DFT results

With GGA-PBEsol, we obtain for monoclinic LiPbPO₄ in Cc, No. 9 a density ρ of 5.49 g/cm^3.

Calculations on orthorhombic KH₂Cl₃ in Imm2, No. 44 with r2SCAN+rVV10 yield a net magnetic moment μ of 0.00 μ_B/atom.

Calculations on monoclinic BaTaNbO₆ in Pc, No. 7 with r²SCAN yield a low-frequency dielectric constant of 43.2.

Calculations on tetragonal BaS₂ (barium disulfide) in I4/mcm, No. 140 (gap: HSE06, wavelength: 589, thickness: 500) with r2SCAN with independent particles and HSE06's gap, at long wavelengths yield a static refractive index in the independent-particle approximation of 2.21 and an independent-particle birefringence Δn in the long-wavelength limit of 0.173.

With PET-OMat, quasi-harmonic to first order (on a structure that the potential relaxed and DFT didn't), we obtain for W2ReSi2 in P4/mbm an average linear thermal expansion coefficient at 300 K (machine-learning potential) of 4.5 10⁻⁶/K, a mean αL (ML potential, 300–1000 K) of 4.9 10⁻⁶/K, a Grüneisen γ (300 K, ML potential) of 1.23, an αa(300 K) from a machine-learned interatomic potential of 6.0 10⁻⁶/K, a b-axis CTE at 300 K (ML potential) of 6.0 10⁻⁶/K and a linear thermal expansion coefficient αc at 300 K calculated with a machine learning interatomic potential of 1.4 10⁻⁶/K.

Calculations on TlBa2BiS4 in Cmmm with r2SCAN+rVV10 yield a net magnetic moment μ of 0.00 μ_B/atom.

With GGA-PBEsol, we obtain for cubic Li₆Pt₇Al₁₆ in Fm-3m, No. 225 (wavelength: 633, thickness: 10) a color coordinate difference a* − b* of -2.

With r²SCAN, we obtain for trigonal Zr₈Ti₂Sb₇ in P-31m, No. 162 a density ρ of 7.54 g/cm^3, an E_hull (compound itself excluded from the hull) of 12 meV per atom, an E_coh of 5.05 eV per atom and a density of states at the Fermi level of 0.63 per eV per atom.

Calculations on orthorhombic LiSrAs in Pnma, No. 62 with r2SCAN+rVV10, averaged at 300 K yield an average hole effective mass of 0.49 m₀.

Calculations on hexagonal Hf₂N₂Se in P6₃/mmc, No. 194 with HSE yield a ΔHf of -1.79 eV per atom.

Calculations on monoclinic Ra₂BiF₇ in Cm, No. 8 with r²SCAN yield a net magnetic moment μ of 0.00 μ_B/atom.

With r²SCAN, we obtain for orthorhombic V₆Si₅ in Ibam, No. 72 a largest atom-resolved magnetic moment of 0.90 μB, a saturation magnetic polarisation Js of 0.11 T, an unsigned degree of spin polarisation at EF of 16 % and an energy change from FM to the most stable non-FM ordering of 12 meV per magnetic atom.

Calculations on tetragonal Zr₅Co₃Cu in I4mm, No. 107 with r²SCAN (remark: the magnetic order is undecided) yield a net magnetic moment μ of 0.00 μ_B/atom.

With r²SCAN, we obtain for hexagonal NaSr₃N in P6₃/mmc, No. 194 a resistivity ρ at 300 K of 18.0 uOhm cm.

Calculations on trigonal Pb₃Zn₁₇S₁₇ in P3m1, No. 156 with r²SCAN yield a width of the energy window where the principal components of Re ε differ in sign of 0.12 eV, a metric chroma (C*) of 5, a lightness in CIE L*a*b* colour space of 50, an a* value of 1, a b* (yellowness/blueness) of 5 and a lowest principal plasma energy of 0.00 eV.

With r²SCAN, we obtain for SrPtBe in P213 a resistivity ρ at 300 K of 90.2 uOhm cm.

Calculations on tetragonal KGa₃ in I-4m2, No. 119 with r²SCAN yield a calculated minimum direct band gap of 0.53 eV.

Calculations on tetragonal RuRh₂H₈ in P4/mmm, No. 123 with anisotropic Eliashberg theory in r2SCAN yield an anisotropic Eliashberg Tc (r2SCAN) of 0.0 K.

Calculations on cubic Laves phase LaNi₂ with r²SCAN yield an atomic volume of 16.3 Å³/atom. In the lab, it shows a volume of 16.29 Å³/atom (diffraction).

Calculations on Hg2Si2O5 in C2 with HSE yield an atomic volume of 18.6 Å³/atom.

Calculations on tetragonal K₄Au₂O in I4/mmm, No. 139 (element: K) with PBEsol, harmonic yield a PBEsol frequency of the lowest zone-center optical mode (imaginary shown as negative) of 29 cm^-1, a highest zone-centre vibrational frequency in PBEsol neglecting LO–TO splitting of 265 cm^-1, a lowest phonon frequency at cell-doubling q-points (PBEsol, negative if imaginary) of 11 cm^-1, a largest imaginary phonon frequency from PBEsol (shown as negative, 0 if none) of 0 cm^-1, a maximum lattice vibrational frequency at the PBEsol level of 308 cm^-1 and an average phonon frequency (PBEsol) of 105 cm^-1.

With r2SCAN with spin-orbit coupling, we obtain for half-Heusler ZrIrAs in F-43m a split-off energy Δ0 at the VBM in r²SCAN of 0.672 eV, a valence-band-edge spin splitting calculated with r²SCAN of 2 meV, a r²SCAN spin-splitting energy ΔE at the CBM of 0.000 meV, a Rashba parameter at the conduction band minimum (r2SCAN) of 0.00 eV Å and a r2SCAN VBM valley splitting of 0.000 meV.

With r²SCAN, we obtain for hexagonal YRh₅ in P6/mmm, No. 191 an atomic volume of 16.6 Å³/atom. Measurements on it find a volume of 16.38 Å³/atom (diffraction).

Calculations on orthorhombic KCu₈Se₈ in Cmmm, No. 65 with r2SCAN+rVV10 yield a lowest principal plasma energy of 1.04 eV and an intermediate principal plasma energy normalized to the largest of 0.99.

With Boltzmann equation in PET-MAD, on a structure that the potential relaxed and DFT didn't, we obtain for orthorhombic MgZnPtO₄ in Imma, No. 74 (temperature: 300) an average κL at 300 K (MLIP, BTE) of 19.57 W/m-K, a highest principal lattice thermal conductivity at 300 K from the Peierls–Boltzmann equation with a machine-learned force field of 28.44 W/m-K, a lowest principal lattice thermal conductivity (LTC) at 300 K from a phonon BTE calculation with a machine learning potential (MLP) of 14.89 W/m-K, an anisotropy factor κ_lat(max)/κ_lat(min) at T = 300 K from the BTE with MLIP force constants of 1.91, an average lattice thermal conductivity without isotope scattering at 300 K from the Boltzmann transport equation with a machine-learned interatomic potential of 19.85 W/m-K and a mean relative phonon linewidth at 300 K (BTE, machine-learning potential) of 1.6 %.

With G0W0 from r2SCAN (with r2SCAN's spin-orbit coupling added), we obtain for orthorhombic Ge₂ON₂ in Cmc2₁, No. 36 a calculated direct QP gap (G₀W₀+SOC) of 5.18 eV and a calculated offset of the smallest direct gap above the band gap in G0W0 with SOC of 0.15 eV.

Calculations on CuI in Fm-3m with r²SCAN yield a net magnetic moment μ of 0.00 μ_B/atom.

With r²SCAN, we obtain for cubic La₄PdTl₁₂ in Im-3m, No. 229 a density ρ of 10.97 g/cm^3, an E_hull (compound itself excluded from the hull) of 21 meV per atom, an E_coh of 3.05 eV per atom and a density of states at the Fermi level of 0.38 per eV per atom.

With r2SCAN, from the optical spectrum, we obtain for tetragonal CaYSe₂ in P4/mmm, No. 123 an ωp,intra of 4.66 eV.

Calculations on NaSrLaI6 in P-31c with r²SCAN yield a net magnetic moment μ of 0.00 μ_B/atom.

With GGA-PBEsol, we obtain for Mg2In in P-62m a resistivity ρ at 300 K of 12.3 uOhm cm.

Calculations on CsCl-type nickel monoaluminide (pair: Al Ni) with PET-OMATPES, in a cluster expansion on structures that the potential relaxed and DFT didn't yield an anti-site defect concentration at T = 1000 K (MLIP-trained CE) of 0.0 % and an ordering energy ΔE_ord (CE trained on ML potential energies) of 299 meV per atom.